- RuLuCa2O6 (space group C2/m, monoclinic): r²SCAN magnetic moment per atom 0.30 Bohr magnetons per atom
- ordered Hf0.25Zr0.75S0.25Te1.75 (space group P3m1, trigonal), -1.6% isotropic strain within the (0001) plane: HSE06+D3(BJ) average DOS within approximately ±0.4 eV of the Fermi level 0.190 states/eV per atom
- osmium tetraphosphide (OsP4) (space group C2221, orthorhombic): HSE V/N 15.4 Å³ per atom
- titanium (Ti) (space group Fm-3m, cubic): CHGNet 0.3.0 (machine-learned potential) bulk modulus K 83 GPa [lab value: Ti (hcp, P63/mmc): bulk modulus = 106 GPa]
- HfFe6Ir (space group P4/mmm): WC (remark: doubtful) magnetocrystalline anisotropy energy (MAE, easy axis positive) -0.038 meV per atom, magnetocrystalline anisotropy energy per unit volume (positive values favor an easy axis) -0.486 MJ/m³
- Ga2Ir3Ti (space group P4/mmm, tetragonal), pressure: 5 GPa: HSE (remark: doubtful) c11 507.3 GPa, c12 123.8 GPa
- ordered TiS1.5Te0.5 (space group P3m1, trigonal), pressure: 4 GPa: r²SCAN+D3(BJ) a 3.420 Å, unit-cell edge length c 11.43 Å, mass per unit volume 4.582 g/cm3, mean nearest-neighbour distance 2.449 Å, shortest S–neighbor distance in the first coordination shell 2.356 Å, distance from S to its farthest first-shell neighbor 2.416 Å
- C6H4S4 (space group P21/c), at 4.5 GPa: HISS calculated smallest direct gap 2.119 eV, hole effective mass (harmonic mean over directions) 1.429 m_e
- W3ReS7Te (space group P3m1): r²SCAN+D3(BJ) average DOS within approximately ±0.4 eV of the Fermi level 0.289 states/eV per atom
- fcc silver, +1.5% isotropic strain within the (111) plane: PBEsol+D3(BJ) (remark: doubtful: the k-mesh, or the interpolation on it, may be too coarse) V/N 16.2 Å³ per atom [lab value: unstrained Ag (Fm-3m): volume = 17.05 Å³/atom (293 K, diffraction)]
- Sn3ZnS4 (space group Pm-3m): GGA-PBEsol V/N 21.8 Å³ per atom
- IrY3 (space group Cmcm, orthorhombic): vdW-DF-C09 (remark: doubtful: the average over energy may be far from the value at the Fermi level itself, and can even change the other way) average DOS within approximately ±0.2 eV of the Fermi level 1.196 states/eV per atom
- Ni8N (space group Fm-3m, cubic), ferromagnetic (001) planes stacked antiferromagnetically: r²SCAN calculated VBM–CBM gap 0.00 eV
- carbon disulfide (CS2) (space group Pbcn, orthorhombic): rev-vdW-DF2 V/N 25.7 Å³ per atom
- BaZnGe2O6 (space group R-3): GGA-PBEsol (remark: without LO-TO splitting) highest-frequency Γ mode without LO–TO splitting 627 cm^-1
- M-niobium(V) oxide (space group I4/mmm, tetragonal), uniaxially strained by +2% along [110], zero transverse strain: GGA-PBEsol (remark: without LO-TO splitting) highest-frequency Γ mode without LO–TO splitting 980 cm^-1 [lab value: unstrained Nb2O5 (H, P2/m): highest zone-centre phonon = 995 cm⁻¹ (298 K)]